Compound & Symmetry & Case & Method & Remark & Result & measured \\
\hline
SrBi₂O₄ & I4₁, tetragonal & - & r²SCAN & - & stiffness matrix element C11 70.7 GPa; stiffness matrix element C12 32.2 GPa; stiffness matrix element C13 43.9 GPa; stiffness matrix element C33 105 GPa; stiffness matrix element C44 9.7 GPa; stiffness matrix element C66 26.7 GPa & - \\
ullmannite-type PdSbTe & - & - & r²SCAN & - & formation energy from the elements -0.37 eV/atom & - \\
KEuSiS4 & P21 & at 300 K & r²SCAN & - & median v_g (heat carriers, highest-κ direction) 1.7 km s⁻¹; median lifetime of heat-carrying phonons along the direction of highest thermal conductivity 6.5 ps & - \\
W₂Te₃Se & Pm, monoclinic & at T = 600 K & r2SCAN+rVV10 & - & median mean free path Λ of thermal energy carriers 31 nm; v_median of heat-carrying phonons 2.1 km s⁻¹; median lifetime of heat-carrying phonons 11 ps & - \\
YGaI & P3̄m1, trigonal & - & r2SCAN+SOC & The undoped crystal's own electrons and holes change the coefficient by 10 μV/K or more up to 10²¹ per cm³ at 300 K, up to 10²¹ at 600 K and up to 10²¹ at 900 K, and the second set's often at heavier doping and lower temperature too. Those values, of which some even have their sign reversed, hang on the overlap, and on giving electrons and holes the same relaxation time. r2SCAN can close a real gap. HSE06 gives these bands no gap & intrinsic electron or hole concentration at 300 K 3.6e+20 cm⁻³; intrinsic electron or hole concentration at 600 K 4.1e+20 cm⁻³; intrinsic electron or hole concentration at 900 K 4.9e+20 cm⁻³ & - \\
Cu₂WSe₄ & P4̄2m, tetragonal & - & r2SCAN and r2SCAN+rVV10 & - & highest longitudinal-optic (LO) polar mode frequency 309 cm-1 & - \\
alpha-LiAlSiO₄ & R3, rhombohedral & - & HSE06 & - & optical dielectric constant 2.44; refraction index 1.56; optical birefringence 0.013; electronic zero-frequency reflectivity R(0) 0.048; electronic polarizability 6.07 Å³ per formula unit & refractive index = 1.572 (for visible light polarised in the basal plane); LiAlSiO4 (eucryptite): size of the birefringence = 0.014 (at 589 nm) \\
Sc2Se3 & Fddd & - & r2SCAN+SOC & The undoped crystal's own electrons and holes change the coefficient by 10 μV/K or more up to 10¹⁸ per cm³ at 900 K, and the second set's often at heavier doping and lower temperature too. Those values hang on the gap, and on giving electrons and holes the same relaxation time. r2SCAN usually makes a gap too narrow. HSE06 gives these bands a gap of 1.30 eV & σ_aa/τ at zero doping and T = 600 K 0.0022 ×10¹⁸ per Ω m s; σ_aa/τ at zero doping and T = 900 K 0.061 ×10¹⁸ per Ω m s; ratio of b-axis electrical conductivity to relaxation time at 600 K without doping 0.0023 ×10¹⁸ per Ω m s; ratio of b-axis electrical conductivity to relaxation time at 900 K without doping 0.060 ×10¹⁸ per Ω m s; c-axis electrical conductivity per relaxation time σ/τ of the undoped material at 600 K 0.0021 ×10¹⁸ per Ω m s; c-axis electrical conductivity per relaxation time σ/τ of the undoped material at 900 K 0.055 ×10¹⁸ per Ω m s & - \\
La₅Pt₂O₁₂ & C2/m, monoclinic & - & r²SCAN & - & d_NN(Pt–O) 1.99 Å; d_NN(La–O) 2.40 Å & - \\
CoTeO₄ & P2₁/c, monoclinic & at T = 300 K & r2SCAN+U & - & phononic part of the thermal conductivity for heat flow along the crystallographic a axis 13 W/(m·K); b-direction phonon thermal conductivity k_ph 15 W/(m·K); lattice thermal conductivity along the c axis 20 W/(m·K) & - \\
SrBi₆O₄(PO₄)₄ & P1̄, triclinic & positive charge carriers (holes) & r2SCAN+SOC & The holes are so heavy that they may hop rather than move in bands, which the calculation assumes & max. power factor/τ (T = 300 K) 8.4 ×10¹⁰ W/(m K² s); max. power factor/τ (T = 600 K) 9.9 ×10¹⁰ W/(m K² s); max. power factor/τ (T = 900 K) 11 ×10¹⁰ W/(m K² s) & - \\
IrBi2 & P21/c & - & r2SCAN+SOC & The undoped crystal's own electrons and holes change the coefficient by 10 μV/K or more up to 10²⁰ per cm³ at 300 K, up to 10²⁰ at 600 K and up to 10²¹ at 900 K, and the second set's often at heavier doping and lower temperature too. Those values, of which some even have their sign reversed, hang on the overlap, and on giving electrons and holes the same relaxation time. HSE06 gives these bands a gap of 0.07 eV & intrinsic electron or hole concentration at 300 K 1.8e+19 cm⁻³; intrinsic electron or hole concentration at 600 K 4.6e+19 cm⁻³; intrinsic electron or hole concentration at 900 K 1.1e+20 cm⁻³ & - \\